Simulation summary

| Formula | Symmetry | System | Theory | Remark | Result | experiment |
|---|---|---|---|---|---|---|
| cubic Ca2Ge | - | - | HSE | - | theoretical Eg^dir 1.08 eV; theoretical band gap including spin-orbit coupling 0.99 eV | - |
| CdZn3S4 (cadmium zinc sulfide) | I-42m, No. 121 | - | HSE | - | theoretical Eg^dir 2.95 eV; theoretical band gap including spin-orbit coupling 2.92 eV | Cd0.25Zn0.75S (alloy, P63mc): band gap = 3.2 eV (film, optical absorption) |
| SbAsTe3 | P3c1, No. 158 | no spin | r2SCAN+rVV10 | - | theoretical Eg^dir 0.54 eV | - |
| CdZn2BeTe4 (cadmium zinc beryllium telluride) | I-42m, No. 121 | - | HSE | - | theoretical Eg^dir 2.51 eV | - |
| LuCa2SbO6 | P21/c, No. 14 | - | HSE | - | theoretical Eg^dir 5.85 eV; theoretical band gap including spin-orbit coupling 5.64 eV | - |
| SiC | Pa-3, No. 205 | - | HSE | - | theoretical Eg^dir 2.19 eV | SiC (cubic, F-43m): smallest direct gap = 6.0 eV (300 K) |
| NiThS2 (nickel thorium sulfide) | P21/c, No. 14 | - | r2SCANh | - | theoretical Eg^dir 1.10 eV; theoretical band gap including spin-orbit coupling 1.09 eV; crystal density 7.77 g/cm³; formation energy with respect to competing phases 98 meV atom⁻¹ | - |
| Ta3Ti2Ca4TlO16 | P21/c, No. 14 | - | HSE | - | theoretical Eg^dir 3.73 eV | - |
| Th13O14Te12 | P-3m1, No. 164 | - | HSE | - | theoretical Eg^dir 1.95 eV | - |
| Cs6InAs3 (cesium indium arsenide) | P21/m, No. 11 | - | HSE | - | theoretical Eg^dir 1.42 eV | - |
| W7S30 (tungsten sulfide) | P1, No. 1 | - | HSE06+D3 | - | theoretical Eg^dir 2.54 eV; theoretical band gap including spin-orbit coupling 2.24 eV | - |
| BaNdAlO4 (barium neodymium aluminum oxide) | P212121, No. 19 | - | HSE | 4f levels left out | theoretical Eg^dir 5.86 eV | - |
| BeSiO3 | R-3c, No. 167 | - | HSE | - | theoretical Eg^dir 8.25 eV; crystal density 3.91 g/cm³; formation energy with respect to competing phases 282 meV atom⁻¹ | - |
| PtMoO4 | I-4 | - | r2SCANh | - | theoretical Eg^dir 2.62 eV; crystal density 6.21 g/cm³; formation energy with respect to competing phases 60 meV atom⁻¹ | - |
| baddeleyite (ZrO2) | - | - | r²SCAN | - | theoretical Eg^dir 4.20 eV | smallest direct gap = 5.3 eV (monoclinic, electron energy loss spectroscopy) |
| Cd6Si2As5Cl5 | C2, No. 5 | - | r²SCAN | - | theoretical Eg^dir 1.31 eV; theoretical band gap including spin-orbit coupling 1.27 eV | - |
| CaGeF6 | R-3, No. 148 | - | r²SCAN | - | theoretical Eg^dir 7.48 eV | - |
| LuGaZrSn4O13 | C2/m | - | HSE | - | theoretical Eg^dir 3.52 eV; theoretical band gap including spin-orbit coupling 3.52 eV; crystal density 6.62 g/cm³; formation energy with respect to competing phases 51 meV atom⁻¹ | - |
| Y2AuAlO5 (yttrium gold aluminum oxide) | P31m, No. 157 | - | HSE | - | theoretical Eg^dir 3.79 eV | - |
| PmSmF6 (promethium samarium fluoride) | P321, No. 150 | - | HSE | 4f levels left out | theoretical Eg^dir 10.09 eV | - |
| Cu2Th3S7 (copper thorium sulfide) | P1, No. 1 | - | HSE | - | theoretical Eg^dir 2.60 eV; theoretical band gap including spin-orbit coupling 2.55 eV | - |
| InAlP2 | Pmc21 | - | HSE | - | theoretical Eg^dir 2.44 eV; theoretical band gap including spin-orbit coupling 2.18 eV | Al0.5In0.5P (alloy, F-43m): smallest direct gap = 2.69 eV (film, 5 K) |
| S6O17 | P1, No. 1 | - | HSE | - | theoretical Eg^dir 4.51 eV | - |
| Bi2GeO5 | Cmc21, No. 36 | - | HSE | - | theoretical Eg^dir 3.87 eV; theoretical band gap including spin-orbit coupling 3.59 eV; crystal density 7.96 g/cm³; formation energy with respect to competing phases 20 meV atom⁻¹ | Bi2GeO5 (orthorhombic, Cmc21): optical gap = 3.35 eV (powder, nanostructure, from absorption edge near 370 nm, nanosheet microflowers, UV-vis diffuse reflectance) |